First-principles data

SrCaP2Se6 [Pc]
functional: HSEsol
calculated minimum vertical gap between the valence and conduction bands: 3.18 eV
D_calc: 4.36 g/cm^3
energy relative to competing phases: 2 meV atom⁻¹

willemite-II Si3N4 [I-43d]
functional: HSE06
calculated minimum vertical gap between the valence and conduction bands: 5.71 eV
lab value: Si3N4 (Fd-3m): band gap 4.85 eV (powder, soft X-ray emission and absorption)

AlCoYLaO6 [Pc, no. 7]
functional: r²SCAN+U
calculated minimum vertical gap between the valence and conduction bands: 2.78 eV

LiNaO [P4/nmm, no. 129]
functional: r²SCANh
calculated minimum vertical gap between the valence and conduction bands: 5.11 eV
D_calc: 2.59 g/cm^3
energy relative to competing phases: 7 meV atom⁻¹

Cs2IBr [P4/mmm]
functional: HSE06
calculated minimum vertical gap between the valence and conduction bands: 4.77 eV
D_calc: 4.27 g/cm^3
energy relative to competing phases: 37 meV atom⁻¹

AcLiSiS4 [Ama2, no. 40]
functional: HSEsol
calculated minimum vertical gap between the valence and conduction bands: 3.74 eV
D_calc: 4.11 g/cm^3
energy relative to competing phases: -35 meV atom⁻¹

Sr2GeWO6 [R3, no. 146]
functional: HSE06
calculated minimum vertical gap between the valence and conduction bands: 3.07 eV

NbKCl6 [I-4, no. 82]
functional: HSE06
calculated minimum vertical gap between the valence and conduction bands: 3.33 eV

Na2HgSnS4 [Pmn21]
functional: r²SCAN
calculated minimum vertical gap between the valence and conduction bands: 1.74 eV

MnPSe3 [R-3, no. 148]
functional: r²SCAN+rVV10
calculated minimum vertical gap between the valence and conduction bands: 1.65 eV
lab value: optical gap 2.27 eV (at an unstated temperature, by optical absorption)

NiO(OH) [Cm]
functional: r²SCAN+U+rVV10
calculated minimum vertical gap between the valence and conduction bands: 0.63 eV

chalcopyrite MgSiP2 [I-42d, no. 122]
functional: HSE06
calculated minimum vertical gap between the valence and conduction bands: 1.97 eV
lab value: band gap 2.34 eV (chalcopyrite, UV-vis-NIR transmittance)